First-principles data

Calculations on orthorhombic Cu9SnRh2 intermetallic in Immm with DFT-r2SCAN yield a formation enthalpy of 0.03 eV per atom.
With DFT-r2SCAN, we obtain for trigonal barium calcium sulfide (Ba2CaS3) in P-3m1 an average volume per atom of 29.6 Å3/atom.
With DFT-r2SCAN, we obtain for rhombohedral Ti3Mo3PdAl intermetallic in R3 (remark: doubtful) a ρ_ab (phonon-limited, 300 K) of 215.2 μΩ cm, a c-axis ρ_e-ph at 300 K of 179.1 μΩ cm, a λ of 0.800 and an average distance an electron travels between collisions at 300 K of 1.177 nm.
Calculations on tetragonal YV2Ga2 intermetallic in I4/mmm (at a pressure of 10 GPa) with PET-OMat-S (machine-learned potential) yield a softest optical mode frequency at q = 0 (negative if unstable) of 152.7 1/cm.
With r2SCAN+SOC, we obtain for monoclinic ordered MgLaAgSi1.5Ge0.5 in C2 a formation enthalpy of -0.53 eV per atom.
With vdW-DF2, we obtain for rhombohedral LaPt2Al intermetallic in R-3m a density of states within about 0.2 eV of the Fermi energy of 0.616 states/eV per atom and an avg. Fermi velocity v_F of 4.964 10⁵ m/s.
With PBE0, we obtain for orthorhombic ordered Sn0.2Si0.8 in Imm2 a calculated direct gap E_g,dir of 1.654 eV.
Calculations on TlNbO4 in P2/c with DFT (LDA) (remark: doubtful: it includes the strain energy of another functional's geometry) yield a formation enthalpy of -2.21 eV per atom.
With DFT-r2SCAN, we obtain for tetragonal LiPdAu6 intermetallic in I4/mmm a volumetric mass density of 16.16 g/cm³, an average distance from each atom to its closest neighbor of 2.810 Å, an a of 4.014 Å, a cell length c of 16.52 Å and a mean Li-site bond distance (CN = 12) of 2.813 Å.
With DFT-PBEsol, we obtain for hexagonal Mn3Ge ((11-20) biaxial strain, ε = +1.2%) a softest optical mode frequency at q = 0 (negative if unstable) of 126.3 1/cm.
Calculations on cubic TiW2 intermetallic in Fd-3m with BLYP yield a density of states within about 0.2 eV of the Fermi energy of 0.529 states/eV per atom.
With DFT-r2SCAN, we obtain for tetragonal Ga3AsSb2 in I-4m2 (remark: without LO-TO splitting) a highest-frequency Γ mode without LO–TO splitting of 243 1/cm.
Calculations on orthorhombic scandium vanadium nitride (ScV2N3) in Immm (lattice fixed to that of ScTi2N3) with PBEsol+DMFT yield a calculated VBM–CBM gap of 0.00 eV.
With AFQMC, we obtain for rhombohedral RbICl2 in R-3m an atomization energy per atom of 2.480 eV per atom.
With DFT (LDA), we obtain for InGa2AlO6 in R-3 an orientationally averaged effective hole mass (harmonic average) of 1.810 m0.
With DFT-PBEsol, we obtain for ZrVGa in P4/nmm a density of states within about 0.2 eV of the Fermi energy of 0.955 states/eV per atom.
Calculations on trigonal ordered In0.25Ga0.75P0.5Sb0.5 in P3m1 with DFT-PBEsol yield a density of states within about 0.2 eV of the Fermi energy of 0.047 states/eV per atom, a Hill-averaged shear modulus G_H of 32.87 GPa, a Young's modulus E in the Hill approximation of 83.49 GPa, an elastic stiffness c11 of 106.0 GPa, an elastic stiffness c12 of 42.89 GPa and an elastic stiffness c13 of 29.07 GPa.
With rVV10, we obtain for tetragonal Zr2PbAsTe2 in P-4m2 an average volume per atom of 25.0 Å3/atom.
Calculations on rhombohedral Zr3V3Au2 intermetallic in R32 with DFT-r2SCAN yield an average volume per atom of 17.6 Å3/atom.
With mBEEF, we obtain for Ba2Zn2SiGe in P-6m2 a formation enthalpy of -0.47 eV per atom.
With DFT-PBEsol, we obtain for HfMo5Ge2 in P-4m2 an elastic stiffness c33 of 404.7 GPa, an elastic stiffness c44 of 104.0 GPa, a ν_VRH of 0.278, a longitudinal sound velocity v_l (polycrystalline) of 5.982 km s⁻¹, a transverse acoustic velocity v_T in polycrystalline form of 3.315 km s⁻¹ and an elastic Debye temperature θ_D of 442.4 K.
Calculations on monoclinic Be2F3I in Cm with rVV10 (remark: doubtful) yield an orientationally averaged effective hole mass (harmonic average) of 1.859 m0.
With DFT-PBEsol, we obtain for orthorhombic titanium niobium germanide (TiNbGe) in Ima2 an average volume per atom of 16.2 Å3/atom.
Calculations on tetragonal AgZnGa6 intermetallic in P4/mmm with WC (remark: doubtful: it includes the strain energy of another functional's geometry) yield a formation enthalpy of 0.04 eV per atom.
Calculations on tetragonal barium magnesium bismuth fluoride (BaMgBiF) in P4/nmm with WC yield an orientationally averaged effective hole mass (harmonic average) of 0.317 m0.
Calculations on LaFeMnSi2 in I-4m2 with DFT-PBEsol yield an average volume per atom of 16.2 Å3/atom.
With r2SCANh, we obtain for SbN in C2/m a calculated direct gap E_g,dir of 2.429 eV.
Calculations on tetragonal Sc2FeCuCo4C2 in I4/mmm with DFT-PBEsol yield a volumetric mass density of 7.159 g/cm³, an average distance from each atom to its closest neighbor of 2.045 Å, an a of 5.319 Å, a cell length c of 7.692 Å, an average distance from Fe to its 2 nearest neighbors of 1.886 Å and an average distance from Cu to its 2 nearest neighbors of 1.960 Å.
Calculations on tetragonal Ti3RuPd4 intermetallic in P4/mmm with DFT-PBEsol yield a softest optical mode frequency at q = 0 (negative if unstable) of 70.88 1/cm.
Calculations on orthorhombic tridymite (SiO2) in C2221 (+1% biaxial strain in the (001) plane) with DFT-r2SCAN (remark: without LO-TO splitting) yield a highest-frequency Γ mode without LO–TO splitting of 1258 1/cm. Measurements on unstrained SiO2 (P42/mnm) find a highest zone-centre phonon of 966.2 cm⁻¹ (Raman).
Calculations on orthorhombic ordered In0.75Ga0.25P0.75As0.25 in Amm2 ((001) biaxial strain, ε = +3%) with DFT-r2SCAN yield a softest optical mode frequency at q = 0 (negative if unstable) of 54.14 1/cm.
Calculations on orthorhombic TiRh5 intermetallic in Cmmm (at a pressure of 10 GPa) with DFT-HSE06 yield a softest optical mode frequency at q = 0 (negative if unstable) of 146.0 1/cm.